Relaxed structures from a DFT study of F on O's site in PbZrO3 (Pbam)

They can include metastable forms and reference structures, such as a clean host or a free molecule. Learned potentials proposed many of the starting structures, and made any amorphous part.

A periodic cell (FO47Pb16Zr16, charge +1), relaxed in r2SCAN with forces of up to 0.17 eV/Å left:
80
Lattice="-5.9157 0 8.2202 5.9157 0 8.2202 0 11.8259 0" pbc="T T T"
O 0.19 2.839 1.835
O -0.162 8.969 1.806
F -0.023 5.891 2.154
O -0.017 11.816 2.431
O -1.343 1.835 4.114
O 1.621 4.117 4.107
Pb -1.835 4.37 4.146
Pb 1.848 7.379 4.113
O -1.611 7.736 4.101
O 1.336 9.992 4.109
Pb -1.153 10.402 4.08
Pb 1.155 1.451 4.152
O -3.008 5.953 5.8
O 2.896 5.979 5.835
O -0.044 11.789 5.772
O -3.021 0.06 6.022
O 2.893 0.063 6.022
O -0.06 5.851 6.096
Zr -1.431 7.386 6.143
Zr -4.374 10.348 6.149
Zr -1.535 1.449 6.178
Zr 4.383 1.446 6.156
Zr 1.416 4.44 6.157
Zr 1.529 10.36 6.17
O -2.706 3.154 6.344
O 3.226 3.172 6.326
O 0.233 2.776 6.36
O 2.81 8.771 6.421
O -0.126 8.947 6.444
O -3.091 8.777 6.452
Pb 1.711 7.409 8.128
O -1.165 1.166 8.221
O 4.737 1.174 8.213
Pb -4.708 1.486 8.217
Pb 1.226 1.511 8.225
Pb -1.679 4.434 8.152
Pb 4.168 4.364 8.235
O 1.786 4.732 8.215
O -4.138 4.755 8.215
O -1.769 7.024 8.219
O 4.163 7.018 8.219
Pb -4.132 7.46 8.245
Pb -1.22 10.251 8.225
Pb 4.728 10.299 8.198
O -4.743 10.713 8.213
O 1.174 10.722 8.222
O -2.75 3.104 10.04
O -3.101 8.786 10.001
O 2.796 8.764 9.992
O -0.18 8.989 10.027
O 0.209 2.802 10.054
O 3.158 3.105 10.065
Zr -1.508 1.452 10.28
Zr 4.385 1.469 10.278
Zr -4.345 4.334 10.265
Zr 1.427 4.434 10.273
Zr -1.42 7.354 10.279
Zr 4.36 7.482 10.258
Zr -4.372 10.37 10.275
Zr 1.516 10.377 10.275
O -2.974 0.031 10.409
O 2.948 0.008 10.414
O 0.003 5.901 10.429
O 2.955 5.928 10.643
O -3.051 5.991 10.592
O -0.017 11.81 10.651
O -1.328 1.861 12.328
O 1.645 4.077 12.333
Pb 1.748 7.283 12.34
O -1.651 7.74 12.332
O 1.328 9.976 12.325
Pb -1.148 10.328 12.318
Pb 1.167 1.487 12.367
Pb -1.757 4.4 12.468
O -0.047 11.79 14.017
O -0.059 5.843 14.184
Zr 1.425 4.438 14.404
Zr -1.413 7.378 14.397
O 0.236 2.776 14.572
O -0.151 8.973 14.627

A periodic cell (FO47Pb16Zr16, charge -1), relaxed in r2SCAN:
80
Lattice="-5.9157 0 8.2202 5.9157 0 8.2202 0 11.8259 0" pbc="T T T"
O 0.175 2.841 1.819
F -0.075 5.801 1.884
O -0.204 9.005 1.855
Zr -1.577 7.469 2.238
O -0.009 0.006 2.462
O -1.309 1.824 4.118
O 1.53 4.263 4.108
O -0.691 7.115 4.069
Pb 1.743 7.405 4.082
O 1.33 10.002 4.108
Pb -1.169 10.449 4.073
Pb 1.133 1.478 4.164
Pb -1.81 4.395 4.168
O -0.049 11.793 5.749
O -3.014 5.932 5.84
O 2.812 6.037 5.943
O -3.019 0.057 6.043
O 2.875 0.086 5.992
Zr -1.47 7.409 5.963
Zr 4.383 1.446 6.172
Zr -1.551 1.483 6.19
O 3.238 3.189 6.227
Zr 1.398 4.473 6.177
Zr -4.41 10.378 6.179
Zr 1.527 10.362 6.156
O -2.726 3.142 6.261
O -0.196 5.708 6.323
O 0.253 2.745 6.37
O -3.107 8.806 6.437
O 2.853 8.826 6.449
O -0.156 8.962 6.37
Pb -1.582 4.653 8.109
Pb 1.787 7.422 8.141
O -1.178 1.157 8.224
O 4.728 1.187 8.214
Pb -4.715 1.54 8.221
Pb 1.219 1.558 8.235
Pb 4.198 4.524 8.244
O 1.795 4.633 8.228
O -4.153 4.686 8.198
O -1.779 7.098 8.175
Pb -1.242 10.19 8.183
O -4.744 10.726 8.234
O 1.154 10.718 8.202
O 4.141 7.064 8.27
Pb -4.097 7.448 8.262
Pb 4.676 10.203 8.253
O 2.789 8.82 9.924
O 0.215 2.772 10.046
O -3.09 8.813 9.999
O -0.194 9.007 10.026
O 3.11 3.065 10.139
O -2.792 3.071 10.171
Zr -4.344 4.356 10.249
O -0.126 5.788 10.181
Zr 1.514 10.402 10.249
Zr -1.514 1.469 10.27
Zr 4.375 1.507 10.274
Zr 1.415 4.449 10.29
Zr -1.407 7.356 10.296
Zr -4.376 10.38 10.278
O 2.972 11.82 10.411
O -2.952 0.013 10.452
O -3.102 6.044 10.474
O 2.971 5.875 10.58
O -0.029 11.811 10.662
O -1.269 1.888 12.335
O 1.536 4.085 12.335
O -1.593 7.669 12.339
O 1.324 10.016 12.325
Pb -1.145 10.332 12.273
Pb 1.17 1.536 12.368
Pb 1.842 7.531 12.366
Pb -1.758 4.355 12.51
O -0.073 11.776 14.002
Zr 1.409 4.459 14.397
O -0.262 5.655 14.392
Zr -1.404 7.371 14.389
O 0.272 2.724 14.574
O -0.147 8.96 14.687

A periodic cell (FO47Pb16Zr16, atomic moments summing to 0.6 μB), relaxed in r2SCAN with forces of up to 0.28 eV/Å left:
80
Lattice="-5.9157 0 8.2202 5.9157 0 8.2202 0 11.8259 0" pbc="T T T"
O 0.196 2.826 1.827
O -0.164 8.969 1.778
F -0.068 5.835 2.004
O -0.026 11.802 2.467
O -1.317 1.836 4.118
O 1.566 4.218 4.11
O -0.964 7.439 4.098
Pb 1.723 7.389 4.082
O 1.329 9.964 4.111
Pb -1.137 10.431 4.065
Pb 1.144 1.463 4.162
Pb -1.84 4.422 4.153
O -0.069 11.759 5.742
O -3.042 5.978 5.781
O 2.804 6.043 5.932
O -3.028 0.075 6.008
O 2.866 0.093 5.999
Zr -1.446 7.394 6.09
Zr 4.388 1.439 6.169
Zr -1.542 1.475 6.179
Zr 1.405 4.451 6.173
Zr -4.382 10.367 6.153
Zr 1.532 10.361 6.167
O -2.697 3.167 6.302
O 3.251 3.195 6.259
O -0.17 5.734 6.278
O 0.263 2.733 6.356
O -3.055 8.799 6.351
O 2.868 8.828 6.462
O -0.085 8.909 6.488
Pb -1.615 4.548 8.149
Pb 1.743 7.401 8.104
O -1.176 1.165 8.218
O 4.734 1.192 8.215
Pb -4.708 1.505 8.218
Pb 1.231 1.538 8.24
Pb 4.195 4.458 8.225
O -4.132 4.735 8.204
O 1.796 4.65 8.224
O -1.789 7.051 8.205
Pb -1.207 10.231 8.226
Pb 4.711 10.232 8.206
O -4.711 10.721 8.211
O 1.165 10.752 8.214
O 4.166 7.028 8.252
Pb -4.128 7.432 8.275
O 2.839 8.857 9.913
O -3.083 8.814 9.997
O -0.169 8.977 10.027
O 0.214 2.776 10.057
O -2.763 3.104 10.122
O 3.136 3.084 10.122
Zr -1.517 1.463 10.273
Zr 4.381 1.5 10.278
Zr -4.348 4.347 10.257
Zr 1.42 4.441 10.281
O -0.088 5.825 10.276
Zr -1.429 7.353 10.295
Zr -4.379 10.37 10.265
Zr 1.522 10.404 10.262
O -2.979 0.032 10.438
O 2.951 0.02 10.438
Zr 4.302 7.485 10.356
O -3.125 6.052 10.501
O 2.947 5.899 10.606
O -0.045 11.799 10.641
O -1.296 1.878 12.334
O 1.587 4.08 12.337
O -1.631 7.687 12.339
O 1.291 9.998 12.317
Pb -1.152 10.345 12.287
Pb 1.171 1.529 12.364
Pb 1.715 7.439 12.353
Pb -1.754 4.369 12.498
O -0.074 11.762 14.015
Zr 1.42 4.449 14.402
O -0.226 5.675 14.351
Zr -1.412 7.366 14.386
O 0.278 2.729 14.565
O -0.113 8.929 14.665

A periodic cell (FO47Pb16Zr16, charge -3), relaxed in r2SCAN with forces of up to 0.16 eV/Å left:
80
Lattice="-5.9157 0 8.2202 5.9157 0 8.2202 0 11.8259 0" pbc="T T T"
O 0.102 8.774 1.555
F -0.061 5.819 1.851
O 0.106 2.946 1.956
Zr 1.46 10.339 2.072
O 0.08 0.105 2.269
Zr -1.474 7.591 2.285
Pb 1.075 1.324 4.093
O -1.332 1.76 4.106
O 1.592 4.368 4.133
Pb -1.716 4.495 4.132
O -0.746 6.911 4.105
Pb 1.743 7.326 4.141
O 1.617 10.159 4.084
Pb -1.751 10.005 4.205
O -3.038 5.979 5.751
O 0.055 0.11 5.896
O 2.801 6.112 5.967
O 2.88 0.098 6.097
Zr -1.571 1.455 6.138
Zr -1.475 7.346 6.079
Zr -4.267 10.398 6.085
Zr 1.474 10.363 6.125
Zr 4.392 1.429 6.188
O -2.626 3.24 6.241
Zr 1.437 4.448 6.199
O -0.193 8.976 6.222
O -3.316 0.417 6.308
O 3.244 3.205 6.259
O 0.209 2.835 6.401
O -0.17 5.695 6.363
O 2.893 8.884 6.468
O -3.08 8.818 6.758
Pb 1.178 1.456 8.13
Pb -1.524 4.514 8.107
Pb 4.759 10.198 8.095
O -1.217 1.264 8.206
O 4.707 1.265 8.215
O -4.106 4.603 8.209
O -1.689 7.014 8.192
Pb 1.857 7.43 8.174
Pb -1.416 10.129 8.249
O 1.161 10.683 8.187
O -4.724 10.767 8.165
Pb -4.633 1.347 8.257
Pb 4.229 4.461 8.291
O 1.855 4.729 8.252
O 4.16 7.117 8.275
Pb -4.203 7.449 8.324
O -2.992 8.895 9.887
O 2.783 8.842 9.994
O -0.18 8.953 9.99
O 0.228 2.797 10.057
O 3.163 3.129 10.104
Zr -1.522 1.44 10.245
Zr -4.374 4.337 10.245
Zr 1.446 10.406 10.196
O -2.995 0.051 10.265
Zr 4.354 1.456 10.276
O -2.737 3.14 10.279
Zr 1.441 4.433 10.302
O -0.138 5.75 10.268
Zr -1.421 7.328 10.273
O 2.861 0.062 10.356
O -3.163 6.118 10.501
O -0.093 11.806 10.605
O 2.95 6.015 10.671
O -1.304 1.864 12.33
O 1.554 4.068 12.33
Pb 1.797 7.481 12.319
O -1.586 7.684 12.339
O 1.184 10.041 12.281
Pb -1.206 10.293 12.334
Pb 1.148 1.55 12.376
Pb -1.763 4.256 12.412
O -0.128 11.726 14.031
Zr 1.447 4.41 14.407
O -0.152 5.73 14.384
Zr -1.388 7.349 14.402
O 0.286 2.72 14.496
O -0.072 8.934 14.615

A periodic cell (FO47Pb16Zr16, charge -2, atomic moments summing to 0.6 μB), relaxed in r2SCAN with forces of up to 0.12 eV/Å left:
80
Lattice="-5.9157 0 8.2202 5.9157 0 8.2202 0 11.8259 0" pbc="T T T"
O 0.038 8.817 1.655
F -0.077 5.795 1.831
O 0.151 2.904 1.903
Zr 1.489 10.352 2.068
O 0.045 0.073 2.313
Zr -1.5 7.521 2.266
Pb 1.079 1.306 4.108
O -1.332 1.788 4.113
Pb -1.75 4.439 4.133
O 1.602 4.407 4.119
O -0.72 6.905 4.085
Pb 1.728 7.316 4.124
O 1.544 10.125 4.086
Pb -1.681 10.027 4.185
O -3.037 5.984 5.764
O 0.032 0.093 5.887
O 2.785 6.126 6.004
Zr -1.454 7.341 6.038
O 2.871 0.097 6.069
Zr 1.48 10.356 6.127
O -3.227 0.292 6.239
Zr 4.381 1.428 6.184
Zr -1.566 1.467 6.157
O 3.245 3.208 6.242
Zr 1.433 4.448 6.191
O -0.194 8.982 6.207
Zr -4.393 10.402 6.177
O -2.646 3.229 6.255
O 0.21 2.834 6.402
O -0.159 5.708 6.374
O 2.884 8.885 6.486
O -3.072 8.866 6.562
Pb 1.183 1.458 8.135
Pb -1.537 4.536 8.103
O -1.207 1.236 8.22
O 4.711 1.263 8.214
O -4.102 4.646 8.203
O 1.85 4.703 8.245
O -1.711 7.082 8.171
Pb 1.85 7.39 8.151
Pb -1.361 10.139 8.233
Pb 4.664 10.146 8.2
O 1.139 10.682 8.195
O -4.768 10.768 8.197
Pb -4.683 1.411 8.269
Pb 4.229 4.437 8.271
O 4.167 7.112 8.285
Pb -4.141 7.444 8.324
O -2.984 8.914 9.882
O 2.843 8.878 9.97
O -0.171 8.97 10.041
O 0.237 2.78 10.062
O 3.179 3.136 10.123
Zr -4.361 4.343 10.243
O -0.134 5.761 10.246
Zr 1.465 10.4 10.21
O -2.992 0.061 10.321
O 2.867 0.065 10.348
Zr -1.513 1.449 10.256
Zr 4.357 1.456 10.287
O -2.726 3.15 10.256
Zr 1.438 4.428 10.293
Zr -1.411 7.334 10.28
O -3.179 6.151 10.44
O 2.933 5.995 10.646
O -0.087 11.793 10.646
O -1.295 1.887 12.335
O 1.559 4.076 12.332
Pb 1.809 7.486 12.34
O -1.587 7.66 12.336
O 1.332 10.052 12.317
Pb -1.192 10.288 12.304
Pb 1.158 1.534 12.377
Pb -1.743 4.254 12.425
O -0.125 11.755 13.993
Zr 1.435 4.424 14.405
O -0.168 5.726 14.385
Zr -1.4 7.348 14.398
O 0.285 2.724 14.527
O -0.13 8.968 14.632

A periodic cell (FO47Pb16Zr16, charge +1), relaxed in r2SCAN with forces of up to 0.22 eV/Å left:
80
Lattice="-5.9157 0 8.2202 5.9157 0 8.2202 0 11.8259 0" pbc="T T T"
O -0.121 8.995 1.685
O 0.172 2.871 1.787
Zr 1.441 4.458 2.057
Zr -1.396 7.394 2.063
O 0.03 5.943 2.247
Zr 1.491 10.331 2.179
O 0.05 0.029 2.39
Pb -1.79 4.411 4.028
Pb 1.145 1.47 4.141
O -1.315 1.839 4.115
O 1.638 4.107 4.112
Pb 1.799 7.286 4.089
O -1.626 7.791 4.094
O 1.4 9.97 4.14
Pb -1.252 10.369 4.279
O 0.027 0.029 5.772
O -2.926 5.911 5.783
O 2.956 5.962 5.821
O 2.937 0.025 6.031
O 0.036 5.946 6.022
O -2.868 11.721 5.988
Zr 4.388 1.444 6.163
Zr -1.544 1.472 6.169
Zr 1.421 4.447 6.167
Zr -1.415 7.376 6.163
Zr 1.533 10.368 6.194
O 3.166 3.116 6.341
O -0.226 9.071 6.326
O 0.17 2.834 6.403
O -2.808 3.055 6.433
O -3.15 8.735 6.396
O 2.868 8.836 6.553
O -1.176 1.11 8.221
O 4.702 1.216 8.221
Pb 1.206 1.541 8.215
Pb -4.747 1.639 8.213
Pb 4.191 4.344 8.215
Pb -1.747 4.392 8.215
O 1.786 4.731 8.22
O -4.125 4.783 8.22
O 4.175 7.021 8.22
O -1.737 7.079 8.221
Pb 1.809 7.391 8.222
Pb -4.184 7.474 8.221
Pb 4.487 10.181 8.217
Pb -1.269 10.306 8.223
F -4.532 10.686 8.22
O 1.14 10.711 8.22
O 2.875 8.844 9.885
O 0.186 2.819 10.047
O -2.791 3.072 10.019
O -3.14 8.747 10.038
O 3.18 3.128 10.104
O -0.217 9.061 10.113
Zr 1.532 10.366 10.246
Zr 4.387 1.443 10.274
Zr -1.546 1.469 10.269
Zr 1.419 4.45 10.271
Zr -1.417 7.377 10.279
O 2.921 0.04 10.412
O 0.018 5.928 10.42
O -2.883 11.734 10.454
O 2.946 5.97 10.619
O 0.018 0.02 10.666
O -2.938 5.921 10.661
Pb -1.251 10.369 12.169
Pb 1.147 1.472 12.277
O -1.315 1.837 12.325
O 1.641 4.104 12.326
O -1.627 7.793 12.347
O 1.399 9.972 12.3
Pb -1.796 4.408 12.388
Pb 1.801 7.291 12.371
O 0.058 0.034 14.059
O 0.045 5.956 14.194
Zr 1.492 10.335 14.261
Zr 1.443 4.457 14.379
Zr -1.394 7.391 14.378
O 0.161 2.882 14.661
O -0.127 9.002 14.75

A periodic cell (FO47Pb16Zr16, charge -1), relaxed in r2SCAN:
80
Lattice="-5.9157 0 8.2202 5.9157 0 8.2202 0 11.8259 0" pbc="T T T"
O -0.098 8.971 1.675
O 0.184 2.797 1.956
Zr 1.42 4.414 2.037
Zr -1.406 7.399 2.035
O 0.052 5.942 2.077
Zr 1.482 10.332 2.079
O -0.097 11.794 2.47
Pb 1.103 1.519 4.126
O 1.654 4.108 4.104
Pb -1.806 4.506 4.126
Pb 1.793 7.454 4.084
O -1.408 7.691 4.071
O 1.239 10.043 4.105
O -1.396 1.829 4.15
Pb -1.173 10.374 4.218
O -2.907 5.9 5.784
O 3.027 5.885 5.797
O -0.06 11.813 5.845
O 2.875 0.08 5.948
O -3.162 8.679 6.039
Zr 4.346 1.498 6.125
Zr 1.438 4.479 6.149
O 0.033 5.952 6.1
Zr -1.423 7.41 6.142
O -3.047 0.036 6.155
Zr -1.577 1.484 6.186
O 2.737 8.692 6.246
Zr 1.571 10.372 6.173
O 0.192 2.837 6.378
O -2.752 3.143 6.405
O 3.102 3.101 6.416
O -0.19 9.051 6.384
Pb -4.768 1.243 8.212
O -1.168 1.218 8.221
O 4.624 1.312 8.222
Pb 1.221 1.588 8.211
Pb -1.745 4.403 8.212
Pb 4.168 4.362 8.209
O -4.099 4.813 8.219
O 1.796 4.813 8.221
O 4.057 7.035 8.221
O -1.813 7.221 8.22
Pb -4.231 7.359 8.198
Pb 1.747 7.426 8.218
F -3.762 9.914 8.223
Pb -1.145 10.338 8.218
Pb 4.838 10.5 8.225
O 1.248 10.669 8.222
O 3.124 3.121 10.038
O -2.737 3.154 10.037
O 0.204 2.828 10.072
O -0.19 9.052 10.069
O 2.749 8.705 10.195
O -3.064 0.052 10.286
Zr -1.578 1.484 10.252
Zr 4.345 1.5 10.311
Zr 1.435 4.481 10.285
O 0.017 5.941 10.349
Zr -1.431 7.409 10.292
Zr 1.573 10.371 10.267
O -3.146 8.698 10.414
O 2.862 0.095 10.5
O -0.064 11.814 10.603
O -2.918 5.905 10.655
O 3.008 5.904 10.653
Pb -1.172 10.358 12.213
Pb 1.103 1.511 12.293
O -1.404 1.83 12.29
O 1.654 4.113 12.332
Pb -1.804 4.5 12.293
O 1.238 10.05 12.339
Pb 1.789 7.442 12.356
O -1.417 7.693 12.371
O -0.075 11.817 13.991
Zr 1.42 4.413 14.396
O 0.08 5.975 14.365
Zr -1.407 7.399 14.406
Zr 1.483 10.331 14.361
O 0.15 2.836 14.488
O -0.106 8.983 14.766

A periodic cell (FO47Pb16Zr16, charge -3), relaxed in r2SCAN with forces of up to 0.20 eV/Å left:
80
Lattice="-5.9157 0 8.2202 5.9157 0 8.2202 0 11.8259 0" pbc="T T T"
O 0.171 2.88 1.96
Zr 1.408 4.523 2.066
O -0.016 5.982 2.078
O -0.213 9.07 2.324
O 0.11 0.105 2.382
Pb 1.185 1.464 4.005
Pb -1.823 4.414 4.009
O -1.299 1.847 4.109
O 1.624 4.141 4.096
O -1.763 7.709 4.105
O 1.605 10.076 4.099
Pb -1.27 10.185 4.143
Pb 1.737 7.521 4.285
O 2.994 5.868 5.774
O -2.927 0.001 5.864
O 0.12 0.096 5.873
O -2.834 5.788 5.959
O 0.106 6.044 6.012
Zr -1.539 1.414 6.126
O -0.24 9.088 6.084
O 3.021 11.794 6.06
Zr 4.392 1.432 6.178
Zr 1.412 4.463 6.152
Zr -1.489 7.352 6.155
Zr -4.399 10.373 6.17
Zr 1.548 10.405 6.164
O 3.11 3.092 6.287
Zr 4.433 7.424 6.287
O 2.607 8.586 6.281
O -2.83 2.997 6.406
O 0.094 2.939 6.486
O -3.151 8.754 6.461
O -1.23 1.191 8.22
O 4.658 1.479 8.22
Pb 1.09 1.569 8.22
Pb -4.697 1.84 8.216
Pb -1.792 4.213 8.215
Pb 4.146 4.322 8.219
O -4.297 4.372 8.219
O 1.735 4.715 8.22
O 3.854 6.724 8.219
Pb 1.573 7.382 8.22
O -1.274 7.495 8.22
Pb -4.408 7.566 8.222
Pb 5.078 9.825 8.221
Pb -1.239 10.044 8.222
O 1.199 10.443 8.22
F -3.72 11.018 8.221
O 0.093 2.939 9.952
O -2.825 3.003 10.034
O -3.145 8.759 9.976
O 3.114 3.095 10.156
Zr 4.433 7.421 10.154
O 2.611 8.589 10.161
Zr -1.539 1.417 10.314
Zr 4.391 1.43 10.26
Zr 1.409 4.463 10.288
Zr -1.49 7.353 10.286
Zr -4.397 10.375 10.272
Zr 1.547 10.404 10.277
O 0.101 6.04 10.431
O -0.239 9.088 10.355
O 3.017 11.796 10.383
O -2.839 5.794 10.482
O -2.927 0.003 10.576
O 0.121 0.1 10.564
O 2.988 5.871 10.663
Pb 1.741 7.521 12.155
O -1.298 1.846 12.332
O 1.624 4.14 12.343
O -1.763 7.711 12.336
O 1.597 10.081 12.342
Pb -1.272 10.186 12.296
Pb 1.192 1.455 12.435
Pb -1.822 4.417 12.424
O 0.113 0.111 14.065
O -0.222 9.078 14.119
Zr 1.407 4.526 14.371
O -0.011 5.988 14.359
O 0.165 2.888 14.484

A periodic cell (FO47Pb16Zr16, charge -2, atomic moments summing to 0.6 μB), relaxed in r2SCAN with forces of up to 0.11 eV/Å left:
80
Lattice="-5.9157 0 8.2202 5.9157 0 8.2202 0 11.8259 0" pbc="T T T"
O 0.165 2.867 1.948
Zr 1.402 4.514 2.072
O -0.047 5.93 2.19
O -0.215 9.014 2.219
O 0.101 0.082 2.314
Pb 1.18 1.473 3.993
Pb -1.821 4.384 4.031
O -1.282 1.838 4.109
O 1.631 4.108 4.105
O -1.775 7.723 4.133
O 1.511 10.058 4.082
Pb -1.212 10.208 4.159
Pb 1.704 7.519 4.265
O 2.99 5.865 5.78
O -2.89 11.784 5.835
O 0.119 0.084 5.865
O -2.858 5.799 5.98
O 0.098 6.03 5.979
O 3.025 11.786 6.025
Zr -1.534 1.406 6.136
O -0.24 9.076 6.109
Zr 4.38 1.444 6.176
Zr 1.406 4.462 6.155
Zr -1.481 7.338 6.171
Zr 4.43 7.388 6.175
Zr -4.387 10.383 6.183
Zr 1.557 10.4 6.162
O 3.113 3.095 6.314
O 2.619 8.589 6.262
O -2.834 2.983 6.401
O 0.102 2.928 6.495
O -3.154 8.748 6.501
O -1.225 1.168 8.22
O 4.649 1.439 8.221
Pb 1.101 1.561 8.219
Pb -4.711 1.83 8.214
Pb -1.821 4.224 8.214
Pb 4.145 4.347 8.216
O -4.304 4.41 8.219
O 1.772 4.771 8.22
O 4.046 6.936 8.22
O -1.297 7.445 8.221
Pb 1.645 7.431 8.222
Pb -4.421 7.685 8.223
Pb 4.986 10.041 8.22
Pb -1.233 10.054 8.222
O 1.217 10.434 8.22
F -3.698 11.067 8.221
O 0.105 2.926 9.944
O -3.147 8.756 9.936
O -2.827 2.991 10.041
O 3.12 3.102 10.129
O 2.625 8.594 10.181
Zr -1.535 1.41 10.304
Zr 4.38 1.443 10.262
Zr 1.405 4.462 10.284
Zr -1.482 7.338 10.269
Zr 4.431 7.386 10.267
O -0.235 9.074 10.332
Zr -4.385 10.385 10.26
Zr 1.555 10.401 10.278
O 3.018 11.793 10.418
O -2.866 5.807 10.463
O 0.092 6.025 10.464
O 0.118 0.086 10.573
O -2.898 11.794 10.604
O 2.982 5.871 10.66
Pb 1.706 7.52 12.174
O -1.281 1.838 12.332
O 1.63 4.107 12.334
O -1.777 7.726 12.308
Pb -1.214 10.204 12.28
Pb 1.184 1.465 12.442
Pb -1.822 4.385 12.401
O 1.505 10.064 12.359
O 0.11 0.092 14.133
O -0.037 5.943 14.25
O -0.228 9.027 14.219
Zr 1.4 4.518 14.364
O 0.154 2.88 14.498

A periodic cell (FO47Pb16Zr16, atomic moments summing to 0.5 μB), relaxed in r2SCAN with forces of up to 0.27 eV/Å left:
80
Lattice="-5.9157 0 8.2202 5.9157 0 8.2202 0 11.8259 0" pbc="T T T"
O -0.135 9.006 1.718
O 0.153 2.885 1.77
Zr -1.403 7.418 2.032
Zr 1.431 4.475 2.054
O 0.013 5.939 2.166
Zr 1.477 10.343 2.165
O 0.08 0.077 2.357
Pb -1.789 4.502 4.033
Pb 1.147 1.47 4.143
O -1.3 1.839 4.129
O 1.614 4.091 4.102
O -1.575 7.726 4.086
O 1.357 10.018 4.135
Pb 1.817 7.41 4.179
Pb -1.225 10.348 4.329
O 0.06 0.039 5.801
O -2.87 5.842 5.805
O 3.007 5.875 5.793
O -2.841 11.702 5.964
O 2.989 11.817 6.018
Zr 4.381 1.479 6.144
O 0.079 5.996 6.052
Zr -1.549 1.471 6.172
Zr 1.42 4.458 6.156
Zr -1.433 7.381 6.152
Zr 1.577 10.363 6.213
O 2.688 8.636 6.286
O -3.183 8.685 6.255
O -0.263 9.098 6.288
O 0.143 2.858 6.435
O 3.114 3.088 6.356
O -2.853 3.004 6.489
O -1.189 1.095 8.22
O 4.602 1.287 8.223
Pb -4.8 1.577 8.204
Pb 1.192 1.566 8.216
Pb -1.78 4.373 8.212
Pb 4.184 4.353 8.214
O -4.122 4.837 8.219
O 1.778 4.779 8.22
O 4.086 7.052 8.22
O -1.762 7.172 8.22
Pb 1.742 7.381 8.221
Pb -4.182 7.488 8.221
Pb -1.265 10.307 8.221
F -4.067 10.423 8.22
Pb 4.661 10.432 8.221
O 1.134 10.637 8.22
O 0.156 2.846 10.013
O -2.839 3.019 9.958
O 3.125 3.099 10.089
O 2.695 8.643 10.163
O -3.177 8.69 10.182
O -0.259 9.093 10.155
Zr 1.577 10.364 10.225
Zr -1.55 1.47 10.266
Zr 4.379 1.481 10.294
Zr 1.419 4.459 10.281
Zr -1.436 7.38 10.288
O 2.969 0.01 10.435
O 0.066 5.985 10.395
O -2.857 11.712 10.475
O 0.053 0.036 10.634
O -2.88 5.851 10.64
O 2.997 5.883 10.645
Pb -1.226 10.339 12.106
Pb 1.154 1.466 12.278
O -1.304 1.833 12.312
O 1.616 4.091 12.337
Pb 1.82 7.416 12.265
O 1.348 10.027 12.307
Pb -1.793 4.496 12.391
O -1.582 7.735 12.355
O 0.102 0.099 14.105
O 0.024 5.952 14.271
Zr 1.476 10.346 14.277
Zr 1.43 4.478 14.38
Zr -1.404 7.417 14.407
O 0.137 2.905 14.685
O -0.142 9.015 14.714

A periodic cell (FO47Pb16Zr16, charge +1), relaxed in r2SCAN:
80
Lattice="-5.9157 0 8.2202 5.9157 0 8.2202 0 11.8259 0" pbc="T T T"
O 0.2 2.787 1.83
O -0.189 9.027 1.819
Zr 1.416 4.44 2.055
Zr -1.415 7.386 2.056
O -0.004 5.908 2.191
F -0.002 11.822 2.349
O -1.293 1.77 4.087
O 1.635 4.063 4.112
Pb -1.802 4.489 4.134
Pb 1.802 7.34 4.144
O -1.634 7.759 4.112
O 1.295 10.049 4.088
Pb 1.175 1.603 4.267
Pb -1.178 10.229 4.284
O -2.959 5.918 5.783
O 2.963 5.899 5.783
O 0.003 11.824 5.873
O 2.959 0.015 6.04
O 0.003 5.914 5.979
O -2.946 11.796 6.034
Zr -1.551 1.444 6.154
Zr 4.396 1.469 6.182
Zr 1.434 4.465 6.18
Zr -1.433 7.356 6.181
Zr -4.395 10.354 6.182
Zr 1.555 10.38 6.153
O 0.232 2.786 6.321
O -0.236 9.039 6.317
O -2.758 3.093 6.385
O 3.151 3.094 6.391
O -3.156 8.723 6.39
O 2.753 8.721 6.384
O 4.766 1.129 8.241
O -1.189 1.192 8.217
Pb -4.686 1.53 8.213
Pb 1.189 1.508 8.228
Pb -1.748 4.338 8.237
Pb 4.173 4.441 8.176
O -4.122 4.759 8.22
O 1.773 4.784 8.218
O -1.772 7.039 8.219
O 4.12 7.061 8.22
Pb -4.172 7.384 8.18
Pb 1.748 7.483 8.241
Pb -1.187 10.315 8.229
Pb 4.688 10.293 8.213
O 1.192 10.627 8.217
O -4.761 10.698 8.239
O -2.769 3.095 10.049
O 3.128 3.11 10.016
O -3.122 8.719 10.013
O 2.775 8.731 10.049
O 0.185 2.822 10.053
O -0.181 8.998 10.055
Zr -1.56 1.449 10.285
Zr 4.328 1.556 10.264
Zr 1.411 4.454 10.281
Zr -1.412 7.371 10.282
Zr -4.328 10.268 10.264
Zr 1.561 10.375 10.286
O 2.972 0.023 10.371
O -0.003 5.909 10.432
O -2.976 11.806 10.373
O 0 11.823 10.62
O -2.97 5.91 10.663
O 2.965 5.917 10.664
Pb 1.135 1.471 12.314
O -1.336 1.813 12.332
O 1.633 4.081 12.33
Pb -1.796 4.424 12.309
Pb 1.798 7.404 12.313
O -1.633 7.742 12.331
O 1.337 10.009 12.333
Pb -1.135 10.353 12.317
O 0.004 0 14.011
O 0.001 5.912 14.292
Zr 1.421 4.434 14.374
Zr -1.421 7.388 14.375
O 0.191 2.819 14.622
O -0.193 9.006 14.622
